C40 CrSi<sub>2</sub> (uniaxially strained by +0.5% along [0001]) was studied in SevenNet-l3i5 (machine-learned potential), where its cell volume per atom equals 11.9 A^3/atom. When unstrained CrSi2 (P6422) is measured, the volume is 12.02 Å³/atom (diffraction).

Within HSE06, CrAlCa<sub>2</sub>F<sub>10</sub> (P-1) (6 GPa) is found to have an a of 5.009 Å, a b lattice parameter of 5.410 Å, a lattice constant c of 7.318 Å, a density ρ of 3.408 g/cc and an average nearest-neighbor distance ⟨d<sub>NN</sub>⟩ of 1.873 Å.

Within HSE06, RuLaBa<sub>2</sub>O<sub>6</sub> (R-3) is found to have a maximum local spin moment of 2.195 Bohr magnetons. As measured, RuLaBa2O6 (P-1) has an ordered moment of 1.96 μB (powder, for Ru, neutron diffraction).

Within SCAN, TaFeSr<sub>2</sub>O<sub>6</sub> (Fm-3m) is found to have a ΔE<sub>f</sub> of -2.98 eV atom⁻¹.